Compound, Space group, Case, experiment, Theory, Remark, Result
ordered WS0.5Se1.5, "P-3m1, #164", at 1 GPa, -, PBE+D3(BJ), -, lattice constant a 3.235 Å; lattice constant c 24.94 Å; density 9.358 g/cm³; mean distance to the nearest neighbour 2.489 Å; shortest distance from S to its first shell of neighbours 2.416 Å; longest distance from S to its first shell of neighbours 2.416 Å
ordered In0.5Ga0.5Se, "R3m, #160", -, -, PBE+D3(BJ), -, lattice constant a 3.896 Å; lattice constant c 24.38 Å; density 5.323 g/cm³; mean distance to the nearest neighbour 2.571 Å; shortest distance from In to its first shell of neighbours 2.623 Å; longest distance from In to its first shell of neighbours 2.632 Å
intermetallic AuCuSn2, "Pnnm, #58", -, -, DFT (PBE), -, lattice constant a 5.330 Å; lattice constant b 7.407 Å; lattice constant c 4.391 Å; density 9.541 g/cm³; mean distance to the nearest neighbour 2.721 Å; shortest distance from Au to its first shell of neighbours 2.665 Å
gadolinium aluminum carbide Gd3AlC, "Pm-3m, #221", -, -, DFT (PBE), -, lattice constant a 4.938 Å; density 7.044 g/cm³; mean distance to the nearest neighbour 2.674 Å; shortest distance from C to its first shell of neighbours 2.469 Å; longest distance from C to its first shell of neighbours 2.469 Å
cesium strontium bromide CsSrBr3, "Pnma, #62", -1.5% uniaxial strain along [010], -, DFT (PBEsol), -, lattice constant a 8.417 Å; lattice constant b 11.48 Å; lattice constant c 8.140 Å; density 3.887 g/cm³; mean distance to the nearest neighbour 3.105 Å; shortest distance from Br to its first shell of neighbours 2.969 Å
double perovskite MgLa2TiO6, -, -, "a = 5.564 Å (powder XRD, on the paper's own axes)", DFT (PBE), -, lattice constant a 5.580 Å; lattice constant b 5.653 Å; lattice constant c 9.678 Å; density 5.932 g/cm³; mean distance to the nearest neighbour 2.076 Å; β of the conventional cell 125.1 °
ordered Ge2.5Si0.5N4, "F-43m, #216", +4.5% uniaxial strain along [111], -, DFT (PBEsol), -, lattice constant a 8.251 Å; density 5.962 g/cm³; mean distance to the nearest neighbour 1.904 Å; shortest distance from N to its first shell of neighbours 1.819 Å; longest distance from N to its first shell of neighbours 2.039 Å; mean transverse strain -0.495 %
sodium oxide NaO, "P-62m, #189", -0.8% biaxial strain in the (11-20) plane, "unstrained NaO (hexagonal, P-62m): a = 6.22, c = 4.47 Å, density 2.6 g/cm³", DFT (PBE), -, lattice constant a 6.248 Å; lattice constant c 4.472 Å; density 2.553 g/cm³; mean distance to the nearest neighbour 1.960 Å; shortest distance from Na to its first shell of neighbours 2.329 Å; longest distance from Na to its first shell of neighbours 2.485 Å
TmCo3As3, Pnma, -, -, DFT (PBE), -, lattice constant a 11.52 Å; lattice constant b 3.900 Å; lattice constant c 10.15 Å
sodium nickel molybdenum oxide NaNiMo2O8, "P2/c, #13", -, -, PBE+U, -, lattice constant a 9.841 Å; lattice constant b 5.767 Å; lattice constant c 5.042 Å; β of the conventional cell 90.50 °
VHfS2Se2, -, 2D slab, -, DFT (PBE), doubtful, lattice constant a 3.503 Å; longest distance from V to its first shell of neighbours 2.567 Å
thorium platinum silicide ThPt2Si2, "I4/mmm, #139", -, -, r2SCAN meta-GGA, -, lattice constant a 4.258 Å; lattice constant c 9.906 Å; density 12.55 g/cm³; mean distance to the nearest neighbour 2.595 Å; shortest distance from Th to its first shell of neighbours 3.237 Å; longest distance from Th to its first shell of neighbours 3.266 Å